First-principles data

Sc₃Ru₂Cu (space group #123), in the Ti₃Ru₂Cu lattice / DFT-PBEsol / near-Fermi-level density of states (DOS, window half-width ≈ 0.2 eV): 0.541 states/eV per atom / Drude plasma energy ħω_p averaged over directions: 5.460 eV / free-carrier plasma energy in the ab plane: 5.116 eV / intraband plasma frequency ω_p (E ∥ c): 6.091 eV / ρ_0λ averaged over transport directions: 9.795 10⁻¹⁶ Ω m² / ρ_0λ within the basal plane: 11.08 10⁻¹⁶ Ω m²
SrAg2SnGe (space group Imm2) / HISS / near-Fermi-level density of states (DOS, window half-width ≈ 0.2 eV): 0.222 states/eV per atom
HfTaNbSi₆ (space group #3) / WC / near-Fermi-level density of states (DOS, window half-width ≈ 0.2 eV): 0.224 states/eV per atom
Sr₂IrCuN₂ (space group #47), in the Ca₂IrCuN₂ lattice / DFT-PBEsol / near-Fermi-level density of states (DOS, window half-width ≈ 0.2 eV): 0.334 states/eV per atom
Al₄ZnGa (space group #123), in the Mg₄ZnGa lattice / DFT-r2SCAN / near-Fermi-level density of states (DOS, window half-width ≈ 0.2 eV): 0.432 states/eV per atom / Drude plasma energy ħω_p averaged over directions: 11.05 eV / free-carrier plasma energy in the ab plane: 11.24 eV / intraband plasma frequency ω_p (E ∥ c): 10.68 eV / ρ_0λ averaged over transport directions: 6.154 10⁻¹⁶ Ω m² / ρ_0λ within the basal plane: 6.034 10⁻¹⁶ Ω m²
Ta₂CrMn₂V (space group #12) / r2SCAN+rVV10 (remark: doubtful) / near-Fermi-level density of states (DOS, window half-width ≈ 0.2 eV): 0.803 states/eV per atom / spin polarization near E_F: 37.18 % / highest spin magnetic moment among all atomic sites: 2.100 μ_B
TiZnBi (space group #139), +1.8% [110]/[001] shear strain / OFR2 / near-Fermi-level density of states (DOS, window half-width ≈ 0.2 eV): 0.616 states/eV per atom
LuPd₂Ga₂ (space group #139) / OFR2 / near-Fermi-level density of states (DOS, window half-width ≈ 0.2 eV): 0.591 states/eV per atom
ordered W₀.₅Mo₀.₅O₂ (space group #65), uniaxial [001] strain of -2.25%, laterally clamped / DFT-HSE06 / near-Fermi-level density of states (DOS, window half-width ≈ 0.2 eV): 0.210 states/eV per atom
LaIr₂B₂C (space group #139) / MS-PBEl / near-Fermi-level density of states (DOS, window half-width ≈ 0.2 eV): 0.386 states/eV per atom
Pd₅In (space group #123), in the Au₅In lattice / r2SCAN+SOC / near-Fermi-level density of states (DOS, window half-width ≈ 0.2 eV): 1.083 states/eV per atom
Sr₂Cu₂CdO₂Se₂ (space group #139), in the Sr₂Cu₂ZnO₂Se₂ lattice / DFT-PBEsol / near-Fermi-level density of states (DOS, window half-width ≈ 0.2 eV): 0.035 states/eV per atom
Rh₂CuV (space group #225) / DFT-r2SCAN (remark: doubtful: the average over energy may be far from the value at the Fermi level itself, and can even change the other way) / near-Fermi-level density of states (DOS, window half-width ≈ 0.2 eV): 0.361 states/eV per atom
NiAu₄Ag (space group #123), +1.5% [100]/[001] shear strain / DFT (LDA) / near-Fermi-level density of states (DOS, window half-width ≈ 0.2 eV): 0.418 states/eV per atom / E_strained − E_unstrained: 0.871 meV per atom / shear stress τ: 1.189 GPa
IrPt₂Cu (space group #47) / HISS / near-Fermi-level density of states (DOS, window half-width ≈ 0.2 eV): 0.598 states/eV per atom / average Fermi velocity: 4.131 10⁵ m/s
α-Ti (space group P63/mmc), -2.4% uniaxial strain along [1-100] / DFT (LDA) / near-Fermi-level density of states (DOS, window half-width ≈ 0.2 eV): 1.169 states/eV per atom / average Fermi velocity: 2.660 10⁵ m/s / Drude plasma energy ħω_p averaged over directions: 4.120 eV / ρ_0λ averaged over transport directions: 10.04 10⁻¹⁶ Ω m² / E_strained − E_unstrained: 3.911 meV per atom / uniaxial stress σ (positive in tension): -2.908 GPa; vs measured: unstrained Ti (P63/mmc): plasma energy = 2.52 eV (Drude fit by eye to infrared optical constants)